According to r2SCAN+rVV10, ε-TaN (#189) has a formation energy per atom of -1.44 eV/atom. As measured, TaN (phase not stated) has a formation enthalpy of -58.2 kcal/mol (298 K). At the SCAN level, ordered Hf0.25Zr0.75O2 (#3) (remark: doubtful: it includes the strain energy of another functional's geometry) shows a formation energy per atom of -3.83 eV/atom. At the r2SCAN level, γ′-Fe4C (#221) (non-spin-polarized) (remark: doubtful: it includes the strain energy of another functional's geometry) shows an energy relative to the ferromagnetically initialized state of 829.2 meV per Fe atom. At the PBE+D3 level, ordered AlAs0.5Sb0.5 (#156) shows a CBM effective mass of 0.10 m0. At the r2SCAN level, Rb2O6IBr (R3m) (+1.5% biaxial strain in the (10-10) plane) shows a lattice parameter c of 16.29 Å, a ρ of 4.169 g/cm^3, a mean nearest-neighbor separation of 2.002 Å, a shortest I nearest-neighbour distance of 1.808 Å and a longest I bond length in the first coordination shell of 1.809 Å. According to MS2, CuZr (#63) (remark: doubtful: it includes the strain energy of another functional's geometry) has a total energy with respect to the CsCl structure type of -27.90 meV atom⁻¹. According to LDA, NiCoN2Cl2 (#38) (remark: not the ground state) has a D(E) averaged from about 0.2 eV below to about 0.2 eV above EF of 0.574 states/eV per atom, a spin polarisation in the vicinity of the Fermi level of -0.67 % and a maximum local spin moment of 0.431 Bohr magnetons. At the MACE-MPA-0 (machine-learned potential) level, Zn2PbSn (Pm) (remark: doubtful; without LO-TO splitting) shows a highest Γ-point phonon frequency of 132 cm-1. At the PBEsol level, Rb4PtPdC4 (#164) (in the Cs4PtPdC4 lattice) shows a mean nearest-neighbor separation of 2.215 Å and an average distance from the Rb site to its 9 nearest neighbors of 3.503 Å. At the r2SCAN level, NbP (I41md) shows a V/N of 15.9 Å³/atom. According to PBE, ordered In1.5Ga1.5N2As (#156) (+2.25% axial strain in the [0001] direction) has a D(E) averaged from about 0.4 eV below to about 0.4 eV above EF of 0.190 states/eV per atom. At the AM05 level, CsLiWO4 (#216) shows a VRH Poisson's ratio of 0.390, a polycrystalline longitudinal elastic wave velocity vl of 3.414 km/s, an aggregate shear-wave velocity VS of 1.453 km/s and a Debye temperature derived from elastic moduli of 175.8 K. According to PBE, a two-dimensional (2D) nanosheet of VWSe4 (remark: doubtful) has a magnetic moment of 0.06 μB per atom. According to LDA, TiWGe (#189) (remark: doubtful: it includes the strain energy of another functional's geometry) has a formation energy per atom of -0.31 eV/atom. According to PET-OMat-S (machine-learned potential), Y2Au2MgSn (#156) has a V/N of 23.9 Å³/atom. According to PBE, Ca2Zn3Se2Te3 (#160) has a CBM effective mass of 0.14 m0. According to optB88-vdW, Li2HfWO6 (#146) (in the Li2TiWO6 lattice) has a calculated bandgap of 3.19 eV. At the r2SCAN level, RuNiCu2 (Cm) (remark: doubtful: it includes the strain energy of another functional's geometry) shows a formation energy per atom of 0.21 eV/atom. According to PW91, ordered RuGe0.75Sn0.25 (#146) (remark: doubtful: the gap is so narrow that the bands may be crossed or inverted) has a calculated bandgap of 0.06 eV. According to r2SCAN, Mn2CoSb2O8 (P21/c) has a maximum local spin moment of 4.480 Bohr magnetons. At the PBE level, MnRuAs (#189) shows a magnetic moment of 1.33 μB per atom. When it is measured, the saturation moment per atom is 1.32 μB (powder, saturation magnetization). According to LDA, cubic SrTiO3 (Pm-3m) (at 4.5 GPa) has a calculated bandgap of 1.83 eV. Measurements on SrTiO3 (cubic perovskite, Pm-3m) at ambient pressure find a band gap of 3.2 eV. According to r2SCAN+rVV10, SnPtTe4 (#12) has a density of states at the Fermi energy of 0.380 states/eV per atom. According to GFN1-xTB (tight binding), ZrS2 (#14) (-1.2% isotropic strain within the (001) plane) has a hole effective mass mh* harmonically averaged over directions of 0.718 m0, a ΔE vs. the undeformed cell of 1.992 meV atom⁻¹ and an average in-plane stress (tensile positive) of -1.266 GPa.